DFT results

We ran r²SCAN+rVV10 with HSE06 band edges on Mg(0001) on MoSe2(0001) (remark: this method failed a lab check: a barrier's change between two metals on one substrate) and found that its electron barrier is 0.508 eV and its hole barrier is 0.893 eV. When Ag(110) on SrZn2P2(0001), lattice match 3 is calculated with r²SCAN+rVV10 with HSE06 band edges (remark: this method failed a lab check: a barrier's change between two metals on one substrate), the electron barrier is 0.604 eV and the hole barrier is 0.842 eV. When a film of Pt(111) on ZnO(11−20) is calculated with r²SCAN+rVV10, the spacing is 2.04 Å. We ran r²SCAN+rVV10 on Ti2InN(0001) grown on LaTaO4(001) and found that its shortest distance across is 1.94 Å and its interface dipole is 2.02 eV. When MgWRh2 [P4/mmm] is calculated with r2SCAN meta-GGA, the magnetic moment is 0.0 μB/atom. When RuAl(110) grown on CaF2(111) is calculated with r²SCAN+rVV10, the shortest distance across is 1.97 Å and the interface dipole is 1.07 eV. When V3B4(110) grown on GeF2(011) is calculated with r²SCAN+rVV10 (remark: this method failed a lab check: work of separation), the work of separation is 1.16 J/m². We ran r²SCAN+rVV10 on F-43m BN(110) on I41/amd TiO2(112), fit 2 and found that its work of separation is 0.683 J/m², its shortest distance across is 1.46 Å and its interface dipole is 0.766 eV. When GdPt2Si2 (P4/nmm) is measured, the volume is 17.17 Å³/atom (diffraction). When GdPt2Si2 [P4/nmm] is calculated with r2SCAN meta-GGA, the volume is 17 Å³/atom. When Fm-3m Pt(111) on R-3m RbNdO2(10-14), fit 3 is calculated with r²SCAN+rVV10 (remark: this method failed a lab check: work of separation), the work of separation is 1.01 J/m². We ran r²SCAN+rVV10 on Pt(100) grown on InP(100), lattice match 3 and found that its shortest distance across is 2.25 Å and its interface dipole is 1.03 eV. We ran r²SCAN+rVV10 on RuP2(101) grown on CsGeI3(11-20) and found that its work of separation is 0.586 J/m², its shortest distance across is 2.41 Å and its interface dipole is -0.136 eV. We ran r²SCAN+rVV10 on a film of Cd(0001) on ZnO(10−10) (remark: this method failed a lab check: a work of adhesion's change between two substrates) and found that its work of separation is 0.960 J/m², its work of adhesion (at most twice the metal's surface energy) is 0.919 J/m² and its contact angle is 0 degrees. When a film of InP(111)B on Ag2BaS2(0001) is calculated with r²SCAN+rVV10 with HSE06 band edges, the valence offset (film less substrate) is 0.871 eV and the conduction offset (film less substrate) is 0.267 eV. We ran r²SCAN+rVV10 on KCl(100) grown on Si(100) and found that its work of separation is 0.326 J/m², its shortest distance across is 2.27 Å and its interface dipole is -1.72 eV. When a film of CaAgAs(10-10) on BaS3(100) is calculated with r²SCAN+rVV10 with HSE06 band edges, the valence offset (film less substrate) is 1.63 eV. We ran HSE06 with r²SCAN's spin-orbit shift on a vertical LaOCl/SnSe2 heterostructure of monolayers and found that its computed lower sheet's gap is 1.45 eV and its computed upper sheet's gap is 5.90 eV. When double perovskite Ba2YBiO6 [Fm-3m] is calculated with r2SCAN meta-GGA, the work of adhesion to Al(001) by r2SCAN is 0.96 J/m². Experiment gives CdS (F-43m) a formation enthalpy of -147.6 kJ/mol (powder, 298 K, oxide melt drop solution calorimetry). We ran r²SCAN+rVV10 on zincblende CdS [F-43m] and found that its formation energy is -0.8 eV/atom. We ran r²SCAN+rVV10 on PdAs2(100) grown on PtGeSe(010) and found that its shortest distance across is 2.53 Å and its interface dipole is -0.393 eV. We ran r²SCAN+rVV10 on CoGa3(100) grown on CdTe(110) (remark: this method failed a lab check: work of separation) and found that its work of separation is 1.04 J/m². When the GaSb0.25As0.75/Ga0.875Al0.125As interface on a (001) GaAs substrate is calculated with HSE06 + spin-orbit coupling, the electron barrier from the first layer into the second is 0.0412 eV, the hole barrier from the first layer into the second is 0.457 eV, the computed first layer's gap is 0.941 eV and the computed second layer's gap is 1.44 eV. When Hf3Si on amorphous HfSiO4 is calculated with r2SCAN meta-GGA (remark: a learned potential made the glass; this method failed a lab check: effective work function on HfO₂), the effective work function is 3.84 eV. When ScAl3(100) grown on BaHfN2(001) is calculated with r²SCAN+rVV10, the shortest distance across is 2.30 Å and the interface dipole is 3.35 eV.